## HgSnAs2 (space group I-42d)
HISS results
cell volume per atom: 27.8 Å³ per atom

## ordered SnS1.5Te0.25Se0.25 (space group Cm)
rVV10 results
formation energy per atom: -0.39 eV per atom

## SrMgO2 (space group P4/mmm)
HSE06 results
formation energy per atom: -2.39 eV per atom

## CsPOBrCl3 (space group P1)
r²SCAN results
lowest zone-centre optic mode frequency (negative when imaginary): 33.66 1/cm

## CsScS2 (space group P63/mmc), under uniaxial strain of -3% in the [1-100] direction
HSE06 results
lowest zone-centre optic mode frequency (negative when imaginary): 47.29 1/cm

## TaNbCS2 (space group C2/m), constrained to the TaNbCSe2 lattice
rVV10 results
lowest zone-centre optic mode frequency (negative when imaginary): 89.28 1/cm

## gadolinium vanadate (space group P4/nbm), under uniaxial strain of -2% in the [110] direction
HISS results
cell volume per atom: 11.9 Å³ per atom
observed: unstrained GdVO4 (I41/amd): volume 13.63 Å³/atom (diffraction)

## Pd2Ni4AgAuSn4 (space group Immm)
BEEF-vdW results
electronic DOS in a window of about ±0.4 eV centered on the Fermi energy: 0.563 states/eV per atom
mixing energy relative to PdNi2AgSn2 and PdNi2AuSn2 in the Cmmm structure: 0.221 meV/atom

## TiCuAl2 (space group P4/mmm)
LDA results
formation energy per atom: -0.42 eV per atom

## Ti5Cu (space group Cmmm)
GGA-PBEsol results
electronic DOS in a window of about ±0.2 eV centered on the Fermi energy: 1.491 states/eV per atom
Voigt–Reuss–Hill shear modulus: 32.31 GPa
Hill Young's modulus E_H: 89.05 GPa
ν_VRH: 0.378
longitudinal wave speed c_L in a polycrystal: 5.549 km/s
polycrystalline transverse sound velocity: 2.456 km/s

## cadmium gallate (space group P-42m), ε_biax = -1.2% in the (001) plane
r²SCAN results
strain perpendicular to the (001) plane: 1.125 %

## β-PtAl
HSE03 results
calculated bandgap: 0.00 eV
observed: PtAl (cubic chiral B20 (FeSi type), P213): band gap 0 eV (metallic, no gap)

## ordered FrAuSe0.25S0.75 (space group Imm2)
r²SCAN results
hole effective mass (harmonic mean over directions): 0.919 m_e
highest zone-center phonon frequency of the computed cell: 333.5 1/cm
mixing energy relative to FrAuSe and FrAuS in the Cmcm structure: 0.994 meV/atom

## Ba3Sc2Cu2O5S2 (space group I4/mmm)
HSE06 results
calculated direct gap E_g,dir: 2.990 eV
observed: band gap 3.24 eV (powder, diffuse reflectance)

## SrPb5Se6 (space group C2/m)
r2SCAN+SOC results
hole effective mass (harmonic mean over directions): 0.242 m_e

## ordered Ba0.5Sr0.5Cd2InGa (space group Amm2)
PET-OMat-S (machine-learned potential) results
lowest zone-centre optic mode frequency (negative when imaginary): 37.90 1/cm

## Si5C3Ge2 (space group I-4m2), +1.6% biaxial strain in (001), no Poisson relaxation
HISS results
remark: doubtful
E(ε) − E(0): 8.359 meV/atom

## ZnAu2Al (space group P4/mmm)
GGA-PBEsol results
electronic DOS in a window of about ±0.2 eV centered on the Fermi energy: 0.228 states/eV per atom
mean Fermi speed: 12.67 10⁵ m/s
Voigt–Reuss–Hill shear modulus: 16.46 GPa
Hill Young's modulus E_H: 47.52 GPa
stiffness matrix element C11: 194.0 GPa
stiffness matrix element C12: 93.06 GPa

## SrLa3Al8 (space group P3m1)
r²SCAN results
cell volume per atom: 22.7 Å³ per atom

## Ca4PbO5 (space group I4/m)
GGA-PBEsol results
remark: without LO-TO splitting
highest optical phonon frequency at Γ: 408 1/cm

## SbFeO3 (space group Pm)
BLYP results
remark: not the ground state
net spin moment: 0.99 μB per atom

## Be2CdHgS4 (space group I-4)
GLLB-SC results
hole effective mass (harmonic mean over directions): 0.663 m_e

## NaYAs2O7 (space group C2), under uniaxial strain of +1% in the [100] direction
HSE06+BSE results
exciton binding energy (lowest direct state): 1.210 eV
energy of the lowest optically active exciton: 4.674 eV
n at 589 nm including e–h interaction: 1.805

## BaInGe (space group Pnma)
r²SCAN results
electronic DOS in a window of about ±0.4 eV centered on the Fermi energy: 0.299 states/eV per atom